compound  space group  system  method  theoretical lowest direct bandgap [eV]  experiment
WSSe  -  sheet  HSEsol  2.378  -
InGa3TeSe3  P3m1  +1.2% shear strain between [1-100] and [11-20]  r²SCAN+D3(BJ)-ATM  0.813  -
SrPbTi2O6  #123  keeping the SrCaTi2O6 lattice  HSE03  3.159  -
Ga2AlN3  #156  -  HSEsol  3.618  Ga2AlN3 (alloy, P63mc): band gap = 4.09 eV (film, photoluminescence peak)
MoO2Br2  -  nanosheet  HSE06@PBE  2.714  -
CdMgSSe  #156  -  PBEsol0  2.716  -
ordered Cd0.5Zn0.5Se  #160  (0001) in-plane biaxial strain of +1%  HSE06@PBE  1.685  unstrained Cd0.5Zn0.5Se (alloy, F-43m): band gap = 2.1 eV (experimental value quoted from Adachi's 2009 compilation)
ZnSiO3  Pnma  -  r²SCAN  4.550  -